Calculated properties

Formula, Symmetry, System, expt., Theory, Remark, Average volume per atom [Å^3/atom]
MgZn3Se2Te2, C2, -, -, PBEsol, -, 26.1
Co2NiSi3P6, #5, -, -, SevenNet-0 (machine-learned potential), doubtful: it relaxed to a cell whose proportions differ from the given one's by over 8%, 16.3
Cd5ZnSe2S2Te2, #8, -, -, PET-MAD-S 1.6+D3(BJ) (machine-learned potential), -, 28.0
InAl3BSb5, #160, -, -, PBEsol, -, 27.9
Ga3AlPBi3, #25, -, -, HSE06, -, 28.7
TaZrCGe, #187, -, -, rev-vdW-DF2, -, 15.2
Ga4Al3NSb6, #160, -, -, PBEsol, -, 26.1
Ca2La2Ir, #123, -, -, PBEsol, -, 35.5
WPt4, I4/m, -, -, LAK, -, 15.8
PdPtNi8, P4/m, -, -, PBEsol, -, 11.4
CsLiTeCl6, #149, -, -, PBEsol+D3, -, 31.2
TaW2CN2, Cm, -, -, BEEF-vdW, -, 10.6
rock-salt CaTe, Fm-3m, -, volume 31.93 Å³/atom (diffraction), PBEsol, -, 31.1
In2CF2, #164, -, -, LDA, -, 12.6
C15 CaAl2, #227, -, volume 21.49 Å³/atom (diffraction), r2SCAN+SOC, -, 21.2
Pd3Ag, C2/m, -, -, r2SCAN+D3(BJ), -, 15.1
NbVW2, F-43m, -, -, rSCAN, -, 15.7
ordered Sr1.75Ca0.25N, #160, -, -, HISS, -, 29.1
KBa2BiO, #123, -, -, BLYP+D3, -, 32.6
Mg4PdCu, #97, -, -, PET-OMat-S (machine-learned potential), -, 18.6
Cu (copper), -, -, "volume 11.79 Å³/atom (293 K, diffraction)", vdW-DF-cx, -, 11.4
Cr3Ge, Pm-3n, -2% biaxial strain in the (001) plane, -, r²SCAN, -, 11.4
MnCu, P4/mmm, -, -, r²SCAN, doubtful: it relaxed to a cell whose proportions differ from the given one's by over 8%, 12.9
B2PAs, I-42d, -, -, r²SCAN, -, 12.6
La2AgSi, #47, -, -, optB88-vdW, -, 26.5
NbOIBr2, #5, -, -, rVV10, -, 28.1
Zr2S, #194, "ε_[0001] = -0.75%, uniaxial", -, PBEsol, -, 19.7
rhombohedral Bi2Te3, R-3m, -3% uniaxial strain along [11-20], unstrained Bi2Te3 (R-3m): volume 33.95 Å³/atom (diffraction), rVV10, -, 35.8
LiAg2Ge, #225, -, volume 15.82 Å³/atom (diffraction), r²SCAN, -, 16.1
InGa5PBi5, #156, -, -, PET-MAD-S 1.6 (machine-learned potential), -, 31.0
Hg5STe4, R3m, -, -, PBEsol, -, 32.6
Co2GaGe2, #164, -, -, HSEsol, -, 12.9